First-principles data

In experiments on SiC (R3m), the volume is 10.33 Å³/atom (diffraction).
Task: estimate the GGA-PBEsol result for SiC (P-6m2).
Answer: V/N 10.9 Å³ per atom

Q: What does r²SCAN give for AgAlCuPt (Pmmm, No. 47) (-1% uniaxial deformation along [010])?
A: The maximum distance from Cu to its first-shell neighbors is 2.831 Å and the average lateral strain is 0.500 %.

Task: estimate the GGA-PBE result for CNNb2 (C2/m, No. 12).
Answer: density of states within about 0.2 eV of the Fermi energy 0.366 states/eV per atom

Q: What does GFN1-xTB (tight binding) give for B4SbP3 (P-43m) (+3% biaxial strain in the (110) plane)?
A: The V/N is 13.7 Å³ per atom.

Q: What does GGA-PBE give for NiRu5 (P-6m2, No. 187)?
A: The density of states within about 0.2 eV of the Fermi energy is 0.949 states/eV per atom.

Task: estimate the GFN1-xTB (tight binding) result for 3R-NbS2 (R3m) (+2.25% shear strain between [0001] and [11-20]).
Answer: density of states within about 0.2 eV of the Fermi energy 1.401 states/eV per atom, average v_F 1.171 10⁵ m/s, strain energy -0.429 meV atom⁻¹ and shear stress σ_s -0.315 GPa

Task: estimate the TPSS result for BaPtGe (P-6m2) (on the lattice of BaPtSb).
Answer: density of states within about 0.2 eV of the Fermi energy 0.920 states/eV per atom

In experiments on CO2 (Pa-3), the volume is 14.82 Å³/atom (150 K, diffraction).
Task: estimate the MACE-MPA-0 (machine-learned potential) result for carbon dioxide (Ima2, No. 46).
Answer: V/N 9.6 Å³ per atom

Q: What does GGA-PBEsol give for Na5InS4 (P21/m)?
A: The V/N is 22.9 Å³ per atom.

Task: estimate the SevenNet-l3i5+D3(BJ) (machine-learned potential) result for tetradymite-type Sb2SeTe2 (R-3m) (+2.25% shear strain between [11-20] and [0001]).
Answer: lowest zone-center optical phonon frequency (negative if imaginary) 40.71 cm-1

Q: What does rSCAN give for a two-dimensional (2D) nanosheet of tin(IV) oxide (uniaxial strain of -1% in the sheet plane, transverse to the shortest primitive vector)?
A: The theoretical minimum direct energy gap is 4.027 eV.

Q: What does r2SCAN+rVV10 give for Hf3O8Zr (Amm2, No. 38)?
A: The theoretical bandgap is 4.92 eV.